Calculated properties

wurtzite ZnTe (space group P63mc)
functional: LAK
volume: 30.2 Å³ per atom
observed: volume = 27.59 Å³/atom (diffraction)

2H-Se2W, -3.6% biaxial strain in the (0001) plane
functional: GFN1-xTB (tight binding)
volume: 17.7 Å³ per atom
observed: unstrained Se2W (P63/mmc): volume = 20.26 Å³/atom (diffraction)

tetragonal AsGaPt6 (space group P4/mmm)
functional: DFT-PBE
volume: 15.7 Å³ per atom

monoclinic AlGaIn3N5 (space group Cm)
functional: MACE-MPA-0 (machine-learned potential)
volume: 13.9 Å³ per atom

HfNbZr2S8 (space group C222)
functional: GFN1-xTB (tight binding)
volume: 22.3 Å³ per atom

rhombohedral MoSTe (space group R3m), -1.6% biaxial strain in the (0001) plane
functional: rev-vdW-DF2
volume: 20.8 Å³ per atom

tetragonal Ca2O6SnZr (space group P4/mmm), at 5 GPa
functional: DFT-PBE
volume: 13.3 Å³ per atom

defect stannite In2Se4Zn
functional: MACE-MPA-0 (machine-learned potential)
volume: 28.8 Å³ per atom
observed: In2Se4Zn (I-4): volume = 26.60 Å³/atom (diffraction)